Simulation summary

DFT (r2SCAN) gives CaIn2Zn4 [I4/mmm] a theoretical electronic band gap of 0.00 eV.

HISS predicts that the (001) surface plane of YGaF6 [Fm-3m] (thickness t = 4.1 Å) has a theoretical electronic band gap of 7.44 eV.

OFR2 gives LaPdAg2In4 [R-3m] a theoretical electronic band gap of 0.00 eV.

HSEsol gives the (100) surface of Hf2CoSn [P21/m] (5.4 Å film) a theoretical electronic band gap of 0.00 eV.

rVV10 predicts that a sheet of MoReS3Te [Pm] (1 layer thick) has a theoretical electronic band gap of 0.00 eV.

hybrid DFT (HSE06) gives LaPtPdAl2 [P4/nmm] a theoretical electronic band gap of 0.00 eV.

SG4 predicts that Sr2AlO4 [I4/mmm] has a theoretical electronic band gap of 0.00 eV.

Experiment gives CaO (Fm-3m) a band gap of 7.0 eV. hybrid DFT (HSE06) gives burnt lime a theoretical electronic band gap of 5.31 eV.

hybrid DFT (HSE06) gives the (100) surface plane of BaIrNiSi2 [I-4m2] (thickness t = 4.0 Å) a theoretical electronic band gap of 0.00 eV.

DFT (PBEsol) gives a (001) film of Mg3PdIn (thickness ≈ 9 Å, indices referred to the ordered cell) a theoretical electronic band gap of 0.00 eV.

r²SCAN+D3(BJ) gives the (001) surface plane of rock-salt cerium monoxide (thickness t = 14.8 Å) a theoretical electronic band gap of 0.00 eV.

PBE0-1/3 gives Pb2Sn2S3Te [Amm2] a theoretical electronic band gap of 1.45 eV.